We ran r2SCAN meta-GGA on the (33-1) surface plane of Mg2Ag5Ga3 (space group C2/c, #15) and found that its specific surface energy is 0.73 J/m^2. When Y2OsC2 (space group Pnma, #62) is calculated with r2SCAN meta-GGA, the formation energy per atom is -0.50 eV atom⁻¹. When KAuTl (space group Pnma, #62) is calculated with r2SCAN meta-GGA, the V/N is 29.2 Å^3/atom. When the (10-14) surface plane of CaTiO3 (space group R-3, #148) is calculated with r2SCAN meta-GGA, the specific surface energy is 1.00 J/m^2. We ran r2SCAN meta-GGA on MnIn17Mo3O36 (space group P1, #1) (remark: the magnetic order is undecided) and found that its largest local moment is 3.25 μ_B, its saturation magnetization is 0.07 T and its min(E_non-FM) − EFM is 0.0 meV per magnetic atom. We ran r2SCAN+rVV10 on FeAsTe (space group P21/c, #14) and found that its formation energy per atom is -0.15 eV atom⁻¹. When the (010) surface of Bi2MgO5 (space group Pbca) is calculated with r2SCAN meta-GGA (remark: on (010), next to Bi and O), the r2SCAN dissociative adsorption energy of H2 (adjacent fragments) is 0.23 eV. When MnIr2Zn (space group Fm-3m, #225) is calculated with r2SCAN meta-GGA, the shear elastic modulus is 107 GPa and the elastic modulus (E) is 278 GPa. When interstitial hydrogen (H_{i}) in Ag2CdGeTe3Se (space group Cm, #8) is calculated with r2SCAN+rVV10, against HSE06's band edges, the deepest defect transition level, from the nearer of the VBM and CBM is 0.06 eV, the EC − ED is 0.06 eV, the EA − EV is 0.57 eV and the formation energy of H_i⁺ at the VBM is 1.17 eV. When SrNiIr (space group Imma) is calculated with r2SCAN+rVV10, the ρ_calc is 10.65 g/cm3, the signed distance to the hull of all other phases (positive above) is 29 meV/atom, the cohesive energy is 4.99 eV atom⁻¹ and the DOS at EF is 0.57 per eV per atom. We ran r2SCAN meta-GGA on the (001) surface plane of TmCuS2 (space group Pnma, #62) and found that its specific surface energy is 0.58 J/m^2. We ran r2SCAN meta-GGA on Mg2AsN3 (space group Imm2, #44) and found that its formation energy per atom is -0.57 eV atom⁻¹. When Pt3In2Bi (space group Cmcm, #63) is calculated with r2SCAN+rVV10, the V/N is 20.8 Å^3/atom. When ordered In0.5Al0.5P (space group P-4m2, #115) is calculated with r2SCAN meta-GGA, the V/N is 23.0 Å^3/atom. We ran r2SCAN meta-GGA on the (001) surface plane of Hf2Bi (space group I4/mmm, #139) and found that its meta-GGA (r2SCAN) adsorption energy for *H is -0.04 eV, its meta-GGA (r2SCAN) adsorption energy for *N is -0.57 eV and its difference in adsorption energies (H minus N) at the r²SCAN level is 0.53 eV. When interstitial nitrogen (N_{i}) in Lu2ZrO5 (space group Cmcm, #63) is calculated with r2SCAN meta-GGA, the interstitial nitrogen binding energy is -3.23 eV, the relaxation volume of one N interstitial is 2.9 Å^3 and the net spin moment change of the simulation cell after inserting one nitrogen atom is 1 μ_B. When MgV2O6 (space group C2/m, #12) is calculated with HSE06 hybrid DFT, the V/N is 13.2 Å^3/atom. Measurements on it find a volume of 11.28 Å³/atom (diffraction). When CaMg2Sb2 (space group P-3m1, #164) is calculated with r2SCAN+rVV10, the V/N is 28.1 Å^3/atom. Measurements on it find a volume of 28.51 Å³/atom (diffraction). When GeSi2Se6 (space group C2/c, #15) is calculated with HSE06 hybrid DFT, the calculated Eg^dir is 2.08 eV and the calculated band gap with SOC is 2.08 eV. We ran r2SCAN+rVV10 on In15MoSe16S8 (space group Cm, #8) and found that its V/N is 32.3 Å^3/atom. When La2RhGe3 (space group P6/mmm, #191) is calculated with r2SCAN meta-GGA, the ρ_calc is 7.24 g/cm3, the signed distance to the hull of all other phases (positive above) is -35 meV/atom, the cohesive energy is 5.13 eV atom⁻¹ and the DOS at EF is 0.49 per eV per atom. When In5As3S3 (space group Cm, #8) is calculated with r2SCAN meta-GGA, the total magnetic moment per atom is 0.00 μ_B/atom. When SiSe2 (space group P21/c, #14) is calculated with HSE06 hybrid DFT, the calculated Eg^dir is 3.09 eV and the calculated band gap with SOC is 3.07 eV. In experiments on SiSe2 (phase not stated), the band gap is 2.4 eV. We ran r2SCAN, for its lowest face on Ba4VN4 (space group P-1, #2) and found that its specific surface energy is 0.35 J/m^2 and its work function is 2.26 eV. We ran r2SCAN+U on K2MnV2O7 (space group P-421m, #113) and found that its shear elastic modulus is 17 GPa and its elastic modulus (E) is 44 GPa. We ran HSE06 hybrid DFT on NaInSn2 (space group P212121) and found that its calculated Eg^dir is 0.83 eV. When the (110) surface of V (space group Im-3m) is calculated with r2SCAN meta-GGA, the specific surface energy is 2.65 J/m^2. Experiment gives V (bcc, Im-3m) a mean surface energy of 2.5 J/m². We ran r2SCAN meta-GGA on Sr3Mg2O5 (space group Immm, #71) and found that its ρ_calc is 4.45 g/cm3, its signed distance to the hull of all other phases (positive above) is 245 meV/atom and its cohesive energy is 5.03 eV atom⁻¹. When Sc3Zr5N8 (space group R-3m) (compare: mixture) is calculated with DFT (PBEsol), the volume calculated with the PBEsol functional is 11.54 Å^3/atom and the PBEsol formation energy is -2.021 eV atom⁻¹. We ran RPBE on the (10-10) surface of Mn4Sb3Te (space group P-6m2) (remark: on the Sb side of (10−10), next to Mn and Sb) and found that its RPBE energy of N2 fragments coadsorbed on neighboring sites is 3.40 eV. We ran r2SCAN+rVV10 on Bi4P3Te (space group Pm, #6) and found that its V/N is 27.8 Å^3/atom. We ran DFT (PBEsol) on interstitial hydrogen (H_{i}) in Ti6CO2 (space group P-31m, #162) and found that its interstitial hydrogen binding energy is 1.01 eV, its relaxation volume of one H interstitial is 0.3 Å^3 and its net spin moment change of the simulation cell after inserting one hydrogen atom is 0.00 μ_B.